When CdSiSe2S [C2221] is calculated with Pollmann-Büttner model on r2SCAN, with the ions' screening, the Eb (direct exciton, electronic + ionic screening) is 0.0489 eV and the exciton radius for the direct transition with phonon screening is 18.0 Å. When Mg5Pd [P4/mmm] is calculated with r2SCAN, from the optical spectrum, the Drude plasma frequency is 6.70 eV. We ran rev-vdW-DF2 on (SCl2)(I2) [C2/c] and found that its calculated band gap is 0.69 eV. When I-Cu2WS4 is calculated with r2SCAN+rVV10, the E_f is -0.52 eV per atom. We ran isotropic Eliashberg theory in PBEsol on Ra3Pd2PtCd3 [P-62m] and found that its isotropic Migdal–Eliashberg critical temperature is 0.0 K. We ran r2SCAN on NaTaH4 [R-3m] and found that its average volume per atom is 8.9 Å³ per atom. When YAgAl3 [I-4m2] is calculated with r2SCAN, the unscreened plasma frequency ωp from the r²SCAN functional is 4.10 eV, the r2SCAN resistivity of a square wire of width 8 nm at room temperature is 41.1 μΩ·cm, the ρph(77 K) from Ziman's formula with r2SCAN is 2.14 μΩ·cm, the phonon-limited temperature coefficient of resistivity α (300 K) is 0.37 % per K, the Drude mean free time of electrons at room temperature from the r2SCAN functional is 21.2 fs and the resistivity ratio of the least conductive to the most conductive direction at the r2SCAN level is 1.9. We ran r2SCAN+rVV10 on LiBiO2 [P21/m] and found that its magnetic moment is 0.00 μB per atom. We ran r2SCAN, of the electrons alone, at long wavelengths on Rb2NaAu3Sb2 [R-3m] and found that its optical anisotropy Δn is 0.224 and its RI is 3.092. We ran r2SCAN+rVV10 on KH4ClF4 [P4/nbm] and found that its crystallographic density Dx is 1.77 g/cm³, its decomposition energy (negative if stable) is 6 meV per atom and its cohesion energy is 3.32 eV per atom. We ran r2SCAN+rVV10 on zincospiroffite (Zn2Te3O8) and found that its E_f is -1.33 eV per atom. As measured, it has a formation enthalpy of -1722 kJ/mol (powder, 298.15 K, acid-solution calorimetry in 5 N HCl). When CaMgP2 [R-3m] is calculated with r2SCAN, the crystallographic density Dx is 2.54 g/cm³, the decomposition energy (negative if stable) is 474 meV per atom, the cohesion energy is 3.24 eV per atom and the density of states at the Fermi level is 0.50 per eV per atom. We ran HSE06 on double perovskite NaLaMgWO6 [P21] and found that its calculated direct band gap is 4.84 eV. We ran r2SCAN on northupite (Na3Mg(CO3)2Cl) and found that its magnetic moment is 0.00 μB per atom. When Pt2Ag3 [P63/mmc] is calculated with r2SCAN+rVV10, from the Fermi surface, the average plasma frequency ωp is 6.69 eV. When Ca3Ge3Te2S4 [P-3m1] is calculated with r2SCAN, the E_f is -1.21 eV per atom. When CsAgSnF6 [P312] is calculated with r2SCAN, the average volume per atom is 21.7 Å³ per atom. We ran r2SCAN on CaZn(SeCN)4 [I-4] and found that its calculated band gap is 3.61 eV. When BiTaO4 [C2/c] is calculated with r2SCAN, the magnetic moment is 0.00 μB per atom. We ran r2SCAN on Th2PtGe2 [P63/mmc] and found that its calculated band gap is 0.00 eV. When ScVC2 [P-6m2] is calculated with r2SCAN, the decomposition energy (negative if stable) is 18 meV per atom and the density of states at the Fermi level is 0.37 per eV per atom. When Rb2PbF6 [P63mc] is calculated with r2SCAN (remark: without LO-TO splitting), the ω_max(Γ) is 510 cm-1. We ran PBE on Cu5ZnAl3 [P-62m] and found that its magnetic moment is 0.00 μB per atom. When BiPS4 [P-1] is calculated with r2SCAN+D4, the frequency of the lowest-lying optic mode at the zone centre is 43 cm-1 and the highest Γ-point phonon frequency including LO–TO splitting is 609 cm-1.